Crystal	Symmetry	System	Theory	Remark	Calculated minimum direct band gap [eV]	expt.
AlGaIn2S6	R3	-	HSE06@PBE	-	1.676	-
β-silicon tetrabromide	-	-	PBE0@PBE	-	6.231	-
SnGe<sub>4</sub>Se<sub>3</sub>Te<sub>2</sub>	R3m, no. 160	-	r2SCANh	doubtful	0.645	-
Os2Ge3	P-4c2	-	r2SCAN	-	1.006	-
hexagonal GST-147	P-3m1, no. 164	under biaxial strain of +1% in the (0001) plane	HSE06@PBE	doubtful: the step to a band edge, which was taken from another method's bands, may not hold here	0.231	-
Cd<sub>2</sub>SSe	Cm, no. 8	-	PBE	-	0.712	-
B1 potassium iodide	-	external pressure of 6 GPa	PBE	-	4.625	KI (rocksalt, Fm-3m) at ambient pressure: band gap = 6.0 eV
HfSiO4	P2	-	HSE06	-	6.364	-
GeBiSbTe4	R3m	-1% biaxial strain in the (0001) plane	r2SCAN+rVV10	-	0.278	unstrained GeBiSbTe4 (trigonal, R-3m): band gap = 0.2 eV
AlInSb<sub>2</sub>	P3m1, no. 156	applied [11-20]–[0001] shear of +3.6%	HSE06@PBE	-	1.038	-
AlGaO<sub>3</sub>	R-3, no. 148	-	r2SCAN	-	4.618	AlGaO3 (alloy, R-3c): band gap = 6.45 eV (film, XPS energy-loss onset)
rock-salt potassium chloride	-	-	HSE06	-	6.500	band gap = 8.5 eV
SnSi<sub>5</sub>C<sub>6</sub>	P3m1, no. 156	-	PBE0@PBE	-	4.037	-
Al<sub>6</sub>P<sub>4</sub>SbAs	Cm, no. 8	-	PBEsol	-	1.012	-
Ga<sub>3</sub>NSe<sub>3</sub>	P-62m, no. 189	-	HSE06@PBE	-	2.420	-
α-quartz SiO2	P3121	+2.4% biaxial strain in the (0001) plane, other dimensions held	PBEsol	-	5.905	unstrained SiO2 (P42/mnm): optical gap = 8.75 eV (single crystal, 290 K, optical absorption threshold)
Zr<sub>2</sub>CaSrO<sub>6</sub>	Imm2, no. 44	-	PBE+U	-	3.662	-
B1 silver bromide	-	external pressure of 3 GPa	GFN1-xTB (tight binding)	-	3.197	AgBr (phase not stated) at ambient pressure: smallest direct gap = 4.44 eV (4.2 K, exciton peak plus binding energy, optical absorption)
tetragonal PbTiO3	P4mm	-	PBEsol	-	2.208	-
Ru4Ge3Si	R3	-	GW (G₀W₀@PBE)	doubtful	0.386	-
Zr<sub>3</sub>SnSSe<sub>7</sub>	P3m1, no. 156	-	GFN1-xTB (tight binding)	doubtful: it relaxed to a cell whose proportions differ from the given one's by over 8%	0.092	-
HfZrO4	Cmmm	-	HSE06	-	5.219	-
BiCsF<sub>4</sub>	R-3m, no. 166	-	HSE06@PBE	-	6.098	-
ZnSnO<sub>2</sub>	P4mm, no. 99	external pressure of 2 GPa	PBE+D3+U	-	1.532	-